Simulation summary

B2O9S2 (C2, No. 5), +0.5% biaxial strain in the (001) plane; mTASK; calculated minimum direct band gap 10.45 eV
scandium aluminate (P6_3/mmc, No. 194); PBEsol; calculated minimum direct band gap 3.241 eV
HfZr2Ti2O10 (R3m), at 10 GPa; HSE06; calculated minimum direct band gap 3.420 eV
At2Cl2Cs2Sn (I4/mmm, No. 139), at 2 GPa; HSE12; calculated minimum direct band gap 1.972 eV; directional harmonic mean hole mass ⟨1/mh*⟩⁻¹ 0.239 m_0
AlGa4P5 (I-4m2, No. 119); HLE16; calculated minimum direct band gap 2.477 eV
nitrogen (R-3c, No. 167), at 1 GPa; evGW0@r2SCAN; calculated minimum direct band gap 13.82 eV [measured: N2 (Pa-3): optical gap 8.5 eV (film, 6 K, VUV absorption)]
C14H14N4O4 (P-1, No. 2), at 2 GPa; HSEsol; calculated minimum direct band gap 3.068 eV
FrK2NbO4 (I-42m, No. 121); SCAN; calculated minimum direct band gap 4.096 eV
Sc2GeO4 (R-3m), at 3 GPa; HSE06; calculated minimum direct band gap 3.214 eV
Sc6SeTe8 (P3m1, No. 156), +1% biaxial strain in the (0001) plane; HSE06; calculated minimum direct band gap 1.892 eV
Au6CsRbSe4 (Cm, No. 8); HSE06 (remark: doubtful: the gap is so narrow that the bands may be crossed or inverted); calculated minimum direct band gap 0.461 eV
hafnium disulfide (P-3m1, No. 164), on the lattice of PtS2; HSE06+D3(BJ); calculated minimum direct band gap 1.884 eV
InO8P2Ta (C2/m, No. 12); mBJ; calculated minimum direct band gap 2.985 eV
higher manganese silicide Mn4Si7; HISS; calculated minimum direct band gap 1.535 eV [measured: Mn4Si7 (P-4c2): smallest direct gap 0.9 eV (film, optical absorption)]
BaBi2HfO6 (R3, No. 146); HSE06; calculated minimum direct band gap 4.191 eV
BrCl6K (C2/m, No. 12), +1.5% shear strain between [100] and [010]; revPBE0 (remark: doubtful: the step to a band edge, which was taken from another method's bands, may not hold here); calculated minimum direct band gap 4.123 eV